According to HSE06, orthorhombic AlGaSb2 (100) (Pca2_1) (15.0 Å film) has a calculated minimum vertical band gap of 0.806 eV.
At the LDA level, the (100) surface of Sr2ZnWO6 (I4/m) (5.5 Å film) shows a calculated minimum vertical band gap of 3.074 eV.
According to MVS, a 2D sheet of monoclinic ZrHfSe2Te2 (Pm) (2 layers) has a calculated minimum vertical band gap of 0.371 eV.
According to HSE06, monoclinic CdPb4Te5 (100) (C2/m) (11.6 Å film) has a calculated minimum vertical band gap of 1.024 eV.
According to HSE12s, trigonal TlBeSbCl6 (P3) has a calculated minimum vertical band gap of 4.754 eV and a hole effective mass (harmonic mean over directions) of 1.890 mₑ.
At the PBEsol level, cubic GaYF6 (001) (Fm-3m) (12.2 Å film) shows a calculated minimum vertical band gap of 5.196 eV.
According to MGGAC, a sheet of At (Cmce) (2 layers) has a calculated minimum vertical band gap of 1.699 eV.
According to TASK, trigonal ReAcMgO6 (P312) has a calculated minimum vertical band gap of 2.625 eV.
According to HSE12s, a sheet of Hf2Ti2SnS10 (C2/m) (1 layer) has a calculated minimum vertical band gap of 1.762 eV and a hole effective mass (harmonic mean over directions) of 0.315 mₑ.
According to HSEsol, Pb6Se5Te (P-3m1) has a calculated minimum vertical band gap of 0.782 eV.
At the r2SCAN level, tetragonal OsK2O2Cl4 (I4/mmm) shows a calculated minimum vertical band gap of 2.073 eV.
According to r2SCAN, cubic LaOH (F-43m) has a calculated minimum vertical band gap of 4.138 eV.
According to HISS, orthorhombic In3N2P (100) (Imm2) (3.7 Å film) has a calculated minimum vertical band gap of 2.961 eV.
According to HSE06, monoclinic Sn2Pb3Se2Te3 (100) (C2/m) (19.1 Å film) has a calculated minimum vertical band gap of 0.514 eV.
According to sX-LDA, monoclinic InCsBr2 (001) (C2/c) (16.7 Å film) has a calculated minimum vertical band gap of 2.526 eV.
According to HSEsol, orthorhombic GeO2 (Pna2_1) has a calculated minimum vertical band gap of 5.719 eV. As measured, GeO2 (rutile, P42/mnm) has a band gap of 4.68 eV (10 K, optical absorption).